With DFT-r2SCAN, we obtain for Mn2IrCo2PdGa2 (P-4m2) (at 4 GPa) an atomic volume of 12.8 Å³/atom.

With DFT-r2SCAN, we obtain for RbMoBr₆ (R3̄m) an atomic volume of 33.3 Å³/atom.

Calculations on Ge5Si4C (Imm2) (+1% biaxial strain in the (001) plane) with SevenNet-l3i5 (machine-learned potential) yield an atomic volume of 19.8 Å³/atom.

With MACE-MPA-0 (machine-learned potential), we obtain for Zr₆GeSb (Pm3̄) an atomic volume of 20.8 Å³/atom.

Calculations on Ag2CdSiSTe3 (Cm) with MS-PBEl yield an atomic volume of 29.1 Å³/atom.

With r2SCAN+D3(BJ), we obtain for O₂BrF (Cc) an atomic volume of 15.9 Å³/atom.

Calculations on AgInSe₂ (Imma) with PET-MAD-S 1.6 (machine-learned potential) yield an atomic volume of 22.4 Å³/atom. Experimentally, AgInSe2 (I-42d) has a volume of 27.00 Å³/atom (diffraction).

Calculations on Mg₂Pb₃Se₃S₂ (Imm2) (uniaxial [100] strain of +1.5%) with SevenNet-0 (machine-learned potential) yield an atomic volume of 25.5 Å³/atom.

Calculations on Bi₂Se₂Te (R3m) (biaxially strained by +2% in the (0001) plane) with GFN1-xTB (tight binding) yield an atomic volume of 27.4 Å³/atom. Experimentally, unstrained Bi2Se2Te (R-3m) has a volume of 29.43 Å³/atom (diffraction).

With PET-OMat-S (machine-learned potential), we obtain for Co3Pd4Ni (Pmm2) an atomic volume of 13.3 Å³/atom.

Calculations on AlGaSe₃ (Pmm2) with DFT-r2SCAN yield an atomic volume of 25.3 Å³/atom.

With EAM (force field), we obtain for FeCuNi₅ (Imm2) an atomic volume of 11.1 Å³/atom.

Calculations on BiSb2Te3 (P-3m1) with vdW-DF-cx yield an atomic volume of 32.7 Å³/atom.

With r2SCAN+D4, we obtain for C₆H₈As₂O₄ (P2₁/c) an atomic volume of 10.9 Å³/atom.

Calculations on Cd₇MgS₇Se (R3m) with DFT-r2SCAN yield an atomic volume of 25.5 Å³/atom.

Calculations on CuAuLi₈ (I4₁/a) (biaxially strained by +0.5% in the (001) plane) with CHGNet 0.3.0 (machine-learned potential) yield an atomic volume of 16.2 Å³/atom.

With DFT-PBEsol, we obtain for ErCoIr₄ (Cmmm) (under an applied pressure of 10 GPa) an atomic volume of 15.4 Å³/atom.

Calculations on FeGa₃ (P4₂/mnm) (uniaxial [100] strain of -1.5%) with DFT-PBEsol yield an atomic volume of 15.5 Å³/atom. Experimentally, unstrained FeGa3 (P42/mnm) has a volume of 16.12 Å³/atom (diffraction).

Calculations on AsOF (Pnma) with PBEsol+D3(BJ) yield an atomic volume of 13.5 Å³/atom.

Calculations on FeAl (Pm-3m) (+2% uniaxial strain along [110]) with MEAM (force field) yield an atomic volume of 12.5 Å³/atom. Experiment gives unstrained FeAl (Pm-3m) a volume of 12.32 Å³/atom (diffraction).

With CHGNet 0.3.0 (machine-learned potential), we obtain for CdZn3O4 (P-4m2) (-2.25% biaxial strain in the (001) plane) an atomic volume of 13.3 Å³/atom.

Calculations on Si2Ge3 (R3m) with GFN1-xTB (tight binding) yield an atomic volume of 23.4 Å³/atom.

With optB88-vdW, we obtain for LaScAl₂O₆ (P3̄m1) an atomic volume of 12.2 Å³/atom.

Calculations on Sn₂GeC (I4̄2d) with DFT-PBEsol yield an atomic volume of 21.3 Å³/atom.

With PET-OMat-S (machine-learned potential), we obtain for GdCuSTe (R-3m) (+1% uniaxial strain along [0001]) an atomic volume of 24.4 Å³/atom.

Calculations on LiMg₃Hf₄Co₆ (Pm) with DFT-r2SCAN yield an atomic volume of 15.6 Å³/atom.

Calculations on Rb₃KCd₂Pb₂ (Pm) with DFT-PBEsol yield an atomic volume of 40.4 Å³/atom.

Calculations on K₄Na₂SbBi (P6̄m2) (uniaxial [11̄00] strain of -2.4%) with DFT-HSE06 yield an atomic volume of 38.3 Å³/atom.

Calculations on MnNiGe (P6₃/mmc) with DFT-r2SCAN (remark: doubtful) yield an atomic volume of 13.1 Å³/atom.

Calculations on B-Ta₂O₅ (C2/c) (uniaxial [100] strain of -1.5%) with DFT-r2SCAN yield an atomic volume of 11.9 Å³/atom. Measurements on unstrained Ta2O5 (Pmmm) find a volume of 12.73 Å³/atom (diffraction).

With HSE06+D3, we obtain for C14H8Se2 (Pbca) (at 2 GPa) an atomic volume of 10.3 Å³/atom. When C14H8Se2 (Pbca) at ambient pressure is measured, the volume is 11.95 Å³/atom (293 K, diffraction).

With DFT-PBEsol, we obtain for AgCuZnGeTe₄ (I4̄) an atomic volume of 28.0 Å³/atom.